Calculated properties

With MEAM (force field), we obtain for dhcp Al (space group #194) (+3% biaxial strain in the (0001) plane) (remark: without LO-TO splitting) a highest Γ-point phonon frequency of 317 cm-1.
With PET-OMat-S (machine-learned potential), we obtain for tetragonal CoPtSi$_{2}$ (space group #99) (remark: without LO-TO splitting) a highest Γ-point phonon frequency of 389 cm-1.
With GFN1-xTB (tight binding), we obtain for orthorhombic SiC (space group #44) (remark: without LO-TO splitting) a highest Γ-point phonon frequency of 861 cm-1. In the lab, SiC (3-layer polytype, F-43m) shows a highest zone-centre phonon of 795 cm⁻¹ (Raman).
Calculations on YGa2N3 (space group Cmcm) with DFT (PBE) (remark: without LO-TO splitting) yield a highest Γ-point phonon frequency of 715 cm-1.
With PET-OMAD-S (machine-learned potential), we obtain for hexagonal Ti$_{3}$P$_{2}$Te$_{3}$ (space group #189) (remark: without LO-TO splitting) a highest Γ-point phonon frequency of 294 cm-1.
With MACE-MPA-0 (machine-learned potential), we obtain for rhombohedral Mg$_{2}$PCl (space group #160) (-2.4% biaxial strain in the (0001) plane) (remark: without LO-TO splitting) a highest Γ-point phonon frequency of 413 cm-1.
Calculations on NbS2 (space group R-3m) with r²SCAN+rVV10 (remark: without LO-TO splitting) yield a highest Γ-point phonon frequency of 401 cm-1. In the lab, NbS2 (3-layer polytype, R3m) shows a highest zone-centre phonon of 450 cm⁻¹ (Raman spectroscopy).
Calculations on K2VAsO6 (space group Fm-3m) (at 9 GPa) with DFT (PBE) (remark: without LO-TO splitting) yield a highest Γ-point phonon frequency of 812 cm-1.
With PET-OMat-S (machine-learned potential), we obtain for orthorhombic WVC (space group #33) (remark: without LO-TO splitting) a highest Γ-point phonon frequency of 763 cm-1.
Calculations on orthorhombic Re$_{3}$Rh$_{5}$ (space group #25) with MACE-MPA-0 (machine-learned potential) (remark: without LO-TO splitting) yield a highest Γ-point phonon frequency of 218 cm-1.
Calculations on tetragonal Cs$_{2}$AuInI$_{6}$ (space group #123) with PET-OMat-S (machine-learned potential) (remark: without LO-TO splitting) yield a highest Γ-point phonon frequency of 133 cm-1.
Calculations on SiO2 (space group P6222) with non-SCC DFTB (tight binding) (remark: without LO-TO splitting) yield a highest Γ-point phonon frequency of 1211 cm-1. Measurements on SiO2 (rutile (stishovite), P42/mnm) find a highest zone-centre phonon of 967 cm⁻¹ (Raman scattering).
With MACE-MPA-0 (machine-learned potential), we obtain for orthorhombic PbSnO$_{3}$ (space group #38) (remark: without LO-TO splitting) a highest Γ-point phonon frequency of 590 cm-1.
With DFT (PBEsol), we obtain for wurtzite InN (+1.5% biaxial strain in the (10-10) plane) (remark: without LO-TO splitting) a highest Γ-point phonon frequency of 547 cm-1. As measured, InN (F-43m) has a highest zone-centre phonon of 457 cm⁻¹ (film, Raman scattering).
Calculations on hexagonal GdYN$_{2}$ (space group #187) (at 10 GPa) with DFT (PBEsol) (remark: without LO-TO splitting) yield a highest Γ-point phonon frequency of 468 cm-1.
With DFT-LDA, we obtain for trigonal Ge$_{2}$Ga$_{2}$Se$_{5}$ (space group #164) (remark: without LO-TO splitting) a highest Γ-point phonon frequency of 235 cm-1.